First-principles data

CsLuS2 (space group R-3m, #166) by DFT-PBE -> crystal density 5.458 g/cm^3, nearest-neighbor distance averaged over all atoms 2.921 Å, a 4.033 Å, lattice parameter c 24.11 Å, ⟨d⟩ from the Cs site to its 6 NNs 3.475 Å [observed: a = 3.98, c = 23.91 Å]